Simulation summary

## CuLi7 (Fm-3m, cubic)
LDA (VWN) results
electronic density of states near the Fermi level (within about 0.2 eV): 0.443 states/eV per atom

## Ga2Cr5C3 (R-3m, rhombohedral)
PET-OMat-S (machine-learned potential) results
bulk modulus B: 171 GPa

## YScSn6 (P4/mmm)
DFT-PBEsol results
average volume per atom: 24.4 Å³ per atom

## CoPuC2 (Amm2, orthorhombic), +1.5% equibiaxial strain in (001)
DFT (LDA) results
net magnetic moment μ: 1.17 μ_B/atom

## Y2LaCaTe4 (Imma, orthorhombic), Imma-type order, 62% pairs of dissimilar atoms
PET-OMat-S (machine-learned potential) results
bulk modulus B: 52 GPa

## Al2Fe9Si (P-3m1, trigonal)
DFT (r2SCAN) results
transverse wave speed cT in a polycrystalline solid: 3.261 km/s
Debye characteristic temperature from elastic data: 475.8 K

## CuCo9WTi (R3m, rhombohedral)
PET-OMat-S (machine-learned potential) results
average volume per atom: 11.5 Å³ per atom

## ordered Ba0.5Sr1.5Cd2Bi2S (Amm2, orthorhombic)
SevenNet-l3i5 (machine-learned potential) results
min. optical phonon freq. at Γ (imag. as negative): -67.01 1/cm

## PbHfSc (P4/nmm, tetragonal)
DFT (r2SCAN) results
electronic density of states near the Fermi level (within about 0.2 eV): 0.506 states/eV per atom

## Mn14FeAl (Amm2)
SevenNet-0 (machine-learned potential) results
remark: without LO-TO splitting
maximum zone-center phonon frequency (no LO-TO splitting): 411 1/cm

## In4AgI5 (R-3m, rhombohedral)
DFT-PBEsol results
Debye characteristic temperature from elastic data: 102.3 K

## RhFe3Si4 (R3, rhombohedral)
HSE12s results
remark: doubtful; without LO-TO splitting
maximum zone-center phonon frequency (no LO-TO splitting): 406 1/cm

## C26H34N4 (P-1)
HSE06+D3 results
longest H bond length in the first coordination shell: 1.106 Å

## Sr2Ni3O5 (Immm)
DFT-PBEsol results
electronic density of states near the Fermi level (within about 0.2 eV): 0.615 states/eV per atom
spin polarization near EF: -30.46 %
maximum local spin moment: 1.094 μ_B

## Hg8NbMn3 (P3m1, trigonal), under an applied pressure of 10 GPa
MACE-MPA-0 (machine-learned potential) results
average volume per atom: 19.9 Å³ per atom

## BeO (P42/mnm), -3% uniaxial strain along [100]
LDA (VWN) results
hole effective mass (harmonic mean over directions): 1.587 m_e

## Ga3In4As4Sb3 (R3m), +1% biaxial strain in the (0001) plane
hybrid DFT (HSE06) results
theoretical Eg^dir: 0.344 eV

## Cl (Pbca)
rVV10 results
average volume per atom: 26.2 Å³ per atom
observed: Cl (Cmce): volume = 28.35 Å³/atom (100 K, diffraction)

## Sn3CdO4 (I4mm, tetragonal)
DD-RSH-CAM results
theoretical Eg^dir: 1.932 eV

## PtSnTiS6 (P3m1, trigonal)
optPBE-vdW results
remark: doubtful: it includes the strain energy of another functional's geometry
ΔHf: -0.79 eV per atom

## NiPd3Mn2 (C2/m, monoclinic), under uniaxial strain of -2.4% in the [010] direction, other dimensions fixed
optPBE-vdW results
net magnetic moment μ: 1.52 μ_B/atom

## Y4Ag4Se3STe4 (Pm), +5.4% shear strain between [001] and [010]
MACE-MPA-0 (machine-learned potential) results
energy relative to the unstrained structure: 4.031 meV/atom
σ_shear: 0.860 GPa

## NiAgS2 (P63/mmc, hexagonal), +2.25% biaxial (0001) strain at constant perpendicular cell length
PET-OMat-S (machine-learned potential) results
energy relative to the unstrained structure: 7.483 meV/atom
mean in-plane stress σ∥ (positive = tensile): 2.843 GPa

## Ba2SrInO (P4/mmm)
HSEsol results
stiffness matrix element C33: 68.69 GPa
stiffness matrix element C44: 27.49 GPa
Poisson's ratio from the Hill-averaged bulk and shear moduli: 0.252
longitudinal wave velocity of the polycrystalline aggregate: 3.552 km/s
transverse wave speed cT in a polycrystalline solid: 2.046 km/s
Debye characteristic temperature from elastic data: 216.3 K

## SnAuCu6 (P-6m2, hexagonal)
LAK results
electronic density of states near the Fermi level (within about 0.2 eV): 0.303 states/eV per atom

## TiBr2Cl (Amm2, orthorhombic), -0.5% equibiaxial strain in (100)
rev-vdW-DF2 results
average volume per atom: 26.6 Å³ per atom

## Sb2O2Se (Immm, orthorhombic), under an applied pressure of 2 GPa
DFT-PBEsol results
electronic density of states near the Fermi level (within about 0.2 eV): 0.092 states/eV per atom

## Ag5Sc (C2/m, monoclinic)
hybrid DFT (HSE06) results
ΔHf: -0.10 eV per atom

## MnCrB8 (P2/m)
hybrid DFT (HSE06) results
electronic density of states near the Fermi level (within about 0.2 eV): 0.053 states/eV per atom
spin polarization near EF: 2.77 %
maximum local spin moment: 0.890 μ_B

## zinc-blende GaN (F-43m), -1.6% uniaxial strain along [110]
GLLB-SC results
hole effective mass (harmonic mean over directions): 0.440 m_e
observed: unstrained GaN (wurtzite, P63mc): hole mass = 0.8 m_e

## WCoCa2O6 (P21/c, monoclinic), FM spin arrangement
SOGGA results
maximum local spin moment: 2.563 μ_B

## CuPS3 (P1, triclinic)
DFT-PBEsol results
average volume per atom: 20.4 Å³ per atom